Simulation summary

compound	space group	case	theory	remark	result	experiment
CdCu3O4	Pm-3m, No. 221	-	revPBE	-	formation energy from the elements -0.51 eV atom⁻¹	-
Ba3HfTi2O9	Amm2, No. 38	uniaxial strain ∥ [001]: -2.4%	r2SCAN meta-GGA	-	lattice parameter a 12.13 angstrom; lattice parameter b 5.810 angstrom; cell length c 5.691 angstrom; crystal density 6.874 g cm⁻³; average nearest-neighbor distance 2.106 angstrom; d_min(Ti–first shell) 1.875 angstrom	-
HfGeSi4N8	R3m, No. 160	(10-10) plane strained biaxially by -2%	GFN1-xTB (tight binding)	-	harmonic average of the effective mass of holes over crystal directions 1.097 mₑ; E_strain 11.48 meV atom⁻¹; mean in-plane stress (negative in compression) -9.850 GPa	-
RhCuAl2	P4/mmm, No. 123	-	WC	-	electronic density of states near the Fermi level (within about 0.2 eV) 0.296 states/eV per atom; avg. Fermi velocity vF 7.172 10⁵ m/s	-
NiAgCuIn	Pmmm, No. 47	-	SevenNet-0 (machine-learned potential)	-	Voigt–Reuss–Hill shear modulus 26.74 GPa; VRH Young's modulus 74.54 GPa; Poisson's ratio (Voigt–Reuss–Hill average) 0.394; polycrystalline P-wave velocity 4.035 km/s; polycrystalline transverse sound velocity 1.689 km/s; Debye temperature from elastic constants 229.2 K	-
Y2ScAlO6	P-6m2, No. 187	(0001) plane strained biaxially by -0.5%	DFT (PBEsol)	-	volume 12.4 Å³/atom	-
alpha-cuprous tetrachloroaluminate	-	uniaxial strain ∥ [001]: +1%	HSE06 hybrid DFT	-	calculated electronic band gap 4.53 eV	unstrained CuAlCl4 (P-42c): optical gap = 4.3 eV (powder, diffuse reflectance edge)
Ti3CN2	P-3m1, No. 164	(0001) plane strained biaxially by +1%	DFT (PBE)	-	electronic density of states near the Fermi level (within about 0.2 eV) 0.400 states/eV per atom; E_strain 3.382 meV atom⁻¹; mean in-plane stress (negative in compression) 5.548 GPa	-
TaSbO5	Pm, No. 6	-	DFT-LDA	-	volume 13.5 Å³/atom	-
Au2Ta2P3Cl3	Amm2, No. 38	-	DFT (PBEsol)	-	formation energy from the elements -0.43 eV atom⁻¹	-
lutetium orthoniobate	P-4m2, No. 115	-	DFT (PBE)	doubtful	conduction-band effective mass 0.64 mₑ	-
scandium orthoaluminate	R3, No. 146	ordered R3 structure with 50% unlike-atom pairs	DFT (PBE)	doubtful	harmonic average of the effective mass of holes over crystal directions 1.443 mₑ	-
NaBeSb	P63/mmc, No. 194	(0001) plane strained biaxially by -1.6%	DFT (PBEsol)	without LO-TO splitting	highest-frequency Γ mode without LO–TO splitting 570 cm⁻¹	-
mercury(II) sulfide	P63mc, No. 186	-	vdW-DF-C09	-	volume 25.9 Å³/atom	HgS (F-43m): volume = 25.05 Å³/atom (diffraction)
In3P2Sb	P3m1	-	revPBE+D3(BJ)	-	volume 28.5 Å³/atom	-
InGaAl2O6	Cm	+1.5% biaxial strain in the (010) plane	DFT (PBEsol)	-	conduction-band effective mass 0.29 mₑ	-
SnSi3	P3m1, No. 156	-	PET-OMat-S (machine-learned potential)	-	volume 23.9 Å³/atom	-
ZrPI	P3m1	-	DFT-LDA	-	volume 25.4 Å³/atom	-
SrCaSn2O6	Fm-3m, No. 225	-	DFT (PBEsol)	-	bulk elastic modulus 160 GPa	-
Fe5CuSe6	R-3, No. 148	(0001) plane strained biaxially by +1.5%	DFT (PBE)	-	electronic density of states near the Fermi level (within about 0.4 eV) 0.974 states/eV per atom; spin polarisation near the Fermi level -35.84 %; maximum atom-resolved spin moment 2.545 μ_B; E_strain 3.150 meV atom⁻¹; mean in-plane stress (negative in compression) 1.901 GPa	-
SnZnO2	P3m1, No. 156	lattice parameters set to HgZnO2 values	DFT (PBEsol)	-	average nearest-neighbor distance 2.059 angstrom; average of the 4 shortest interatomic distances from the Sn site 2.278 angstrom	-
Zr4HfC2N3	I4/mmm, No. 139	-	LDA (VWN)	-	electronic density of states near the Fermi level (within about 0.2 eV) 0.268 states/eV per atom	-
MgZnO2	R-3m, No. 166	-2.25% strain along the [0001] axis, no transverse cell relaxation	DFT (PBEsol)	-	E_strain 5.103 meV atom⁻¹; applied uniaxial stress (σ > 0 for tension) -7.425 GPa	-
CdVO3	Cmcm, No. 63	-	MACE-MPA-0 (machine-learned potential)	-	volume 17.0 Å³/atom	CdVO3 (Pnma): volume = 13.39 Å³/atom (diffraction)